crystal & symmetry & case & functional & result & lab value \\
\hline
cubic CdF$_2$ & - & at 2.5 GPa & LDA & theoretical E$_g$^dir 3.445 eV & CdF2 (Fm-3m) at ambient pressure: smallest direct gap 8.4 eV \\
AgAu$_2$Sn & P$\bar{6}$m2 & - & PBEsol & min. optical phonon freq. at Γ (imag. as negative) 78.01 cm^-1 & - \\
rock-salt CsCl & Fm-3m & - & GW (G0W0 from PBE) & theoretical band gap E$_g$ 7.58 eV & CsCl (CsCl type, Pm-3m): band gap 8.3 eV (mostly low-temperature values) \\
cubic Laves phase W$_2$Zr & - & -1% biaxial strain in the (110) plane & PBEsol & atomic volume 17.9 Å³/atom & unstrained W2Zr (Fd-3m): volume 18.51 Å³/atom (diffraction) \\